Calculated properties

compound, symmetry, case, expt., functional, volume [Å³ per atom]
Ti2NSb, R3m, -, -, DFT (LDA), 13.9
NbTiMo2Si4, "Pm, No. 6", -, -, DFT-r2SCAN, 14.5
InNbF6, Fm-3m, -, -, SevenNet-0 (machine-learned potential), 26.3
Nb5Ni, "P4/mmm, No. 123", -, Nb5Ni (Fd-3m): volume 16.44 Å³/atom (diffraction), DFT-PBEsol, 16.4
Cu4TiTe4, "I-42m, No. 121", at 8 GPa, -, DFT-r2SCAN, 21.4
Cs2CaMgF6, "Fm-3m, No. 225", -, -, DFT (LDA), 15.5
Ca3SrNb2O9, P-3m1, -, -, AM05, 15.2
scandium orthoniobate, "Cmc21, No. 36", -, -, DFT-HSE06, 12.6
LuTaN2O, "Fmm2, No. 42", -, -, DFT-HSE06, 12.2
Ba2HfTiRh2P4, C222, -, -, DFT-HSE06, 21.2
Sc3Sb2, "R-3m, No. 166", -, -, r2SCAN+SOC, 25.9
cinnabar-type mercury(II) selenide, -, -, HgSe (F-43m): volume 28.07 Å³/atom (diffraction), r2SCAN+D3(BJ), 26.4